| formula | space group | experiment | method | remark | result |
|---|---|---|---|---|---|
| TaVO5 | Pnma | - | HSE06 hybrid DFT | - | calculated Eg (direct) 3.58 eV; calculated band gap with SOC 3.54 eV |
| Sm2MgHfO6 | P21/c | - | HSE06 hybrid DFT | 4f levels left out | calculated Eg (direct) 6.39 eV |
| Sr2VSbO6 | Pna2_1 | - | HSE06 hybrid DFT | - | calculated Eg (direct) 3.78 eV; density 4.31 g/cm^3; decomposition energy (negative if stable) 14 meV per atom |
| Ca4AgAsSe2 | I4/mmm | - | HSE06 hybrid DFT | - | calculated Eg (direct) 2.24 eV |
| AgAu2Sc2InO6 | C2/m | - | HSE06 hybrid DFT | - | calculated Eg (direct) 1.80 eV |
| HfZrO4 | P21 | - | HSE06 hybrid DFT | - | calculated Eg (direct) 5.84 eV |
| K2CuAs | Cmcm | - | HSE06 hybrid DFT | - | calculated Eg (direct) 2.02 eV; calculated band gap with SOC 1.87 eV |
| zinc cyanamide | I-42d | - | HSE06 hybrid DFT | - | calculated Eg (direct) 4.50 eV; density 5.77 g/cm^3; decomposition energy (negative if stable) 376 meV per atom |
| Ba4Al6O12(O2) | Cmc21 | - | HSE06 hybrid DFT | - | calculated Eg (direct) 4.52 eV |
| Ni5Nb4O15 | P-3 | - | HSE06 hybrid DFT | - | calculated Eg (direct) 4.02 eV; density 5.91 g/cm^3; decomposition energy (negative if stable) 32 meV per atom |
| ScMoB4 | Pbam | - | HSE06 hybrid DFT | - | calculated Eg (direct) 0.61 eV; calculated band gap with SOC 0.45 eV |
| Mg4CdTe5 | I-4 | - | HSE06+D3 | - | calculated Eg (direct) 3.14 eV; calculated band gap with SOC 2.85 eV; density 4.36 g/cm^3; decomposition energy (negative if stable) 56 meV per atom |
| KLiTiSiO5 | P4/nmm | - | HSE06 hybrid DFT | - | calculated Eg (direct) 5.29 eV |
| W7Se2S28 | P1 | - | HSE06+D3 | - | calculated Eg (direct) 2.44 eV; calculated band gap with SOC 2.21 eV; density 4.84 g/cm^3; decomposition energy (negative if stable) 43 meV per atom |
| W7Se22 | P1 | - | HSE06 hybrid DFT | - | calculated Eg (direct) 1.90 eV; calculated band gap with SOC 1.57 eV |
| Ag2ZnCl4 | Fd-3m | - | HSE06 hybrid DFT | - | calculated Eg (direct) 3.48 eV |
| silver aluminate | P6_3/mmc | - | HSE06 hybrid DFT | - | calculated Eg (direct) 4.09 eV |
| V3F14 | P21/c | - | HSE06 hybrid DFT | - | calculated Eg (direct) 2.81 eV |
| Ta8Os3Ir5Be3Al3Sn5 | R3m | - | r2SCAN meta-GGA | - | calculated Eg (direct) 0.96 eV |
| La2Se2S | Pnma | - | HSE06 hybrid DFT | - | calculated Eg (direct) 1.10 eV; calculated band gap with SOC 1.06 eV |
| Ba3BiO5 | C2 | - | HSE06 hybrid DFT | - | calculated Eg (direct) 1.69 eV; calculated band gap with SOC 0.73 eV |
| Mg2Al2GeTe3 | P2_1 | - | HSE06 hybrid DFT | - | calculated Eg (direct) 1.62 eV; density 3.85 g/cm^3; decomposition energy (negative if stable) 72 meV per atom |
| LaYAl2O6 | Pmn2_1 | - | HSE06 hybrid DFT | - | calculated Eg (direct) 6.37 eV; density 5.95 g/cm^3; decomposition energy (negative if stable) 28 meV per atom |
| LaIr3O6 | C2/m | - | HSE06 hybrid DFT | - | calculated Eg (direct) 3.58 eV |
| Mg2Ga2Se3S2 | P-3m1 | - | HSE06+D3 | - | calculated Eg (direct) 1.78 eV; calculated band gap with SOC 1.64 eV; density 4.26 g/cm^3; decomposition energy (negative if stable) 10 meV per atom |
| sarcopside-type nickel phosphate | P2_1/c | band gap 4.74 eV (powder, diffuse reflectance) | r²SCAN+U | - | calculated Eg (direct) 4.06 eV |
| Ba6Fe7O16Cl | I-42d | - | r²SCAN+U+rVV10 | - | calculated Eg (direct) 3.25 eV |
| Y3O3BrF2 | P-3m1 | - | r²SCAN+rVV10 | - | calculated Eg (direct) 2.84 eV |
| Ba5O(O2)4 | C2/m | - | HSE06 hybrid DFT | - | calculated Eg (direct) 3.80 eV; density 5.62 g/cm^3; decomposition energy (negative if stable) 2 meV per atom |
| Zr6O11 | Pmm2 | - | r2SCAN meta-GGA | - | calculated Eg (direct) 1.09 eV |
| CsY3In2Se6 | P-1 | - | HSE06 hybrid DFT | - | calculated Eg (direct) 2.47 eV |
| CaY3MgInSe8 | Pmc21 | - | HSE06 hybrid DFT | - | calculated Eg (direct) 2.74 eV; calculated band gap with SOC 2.61 eV |